Crystal	Symmetry	Case	lab value	Functional	Volume [Å³ per atom]
SnS3	P4/nmm	-	-	DFT-LDA	20
tetragonal HgGaSe<sub>2</sub>	I4/mcm, tetragonal	P = 6 GPa	-	PET-MAD-S 1.6 (machine-learned potential)	21
NaCl-type HgO	-	P = 4 GPa	HgO (Imm2) at ambient pressure: volume = 16.13 Å³/atom (diffraction)	GGA-PBEsol	14
orthorhombic ScHfAu<sub>4</sub>Si<sub>2</sub>	Amm2, orthorhombic	under biaxial strain of -2.4% in the (001) plane	-	HSE06 hybrid DFT	17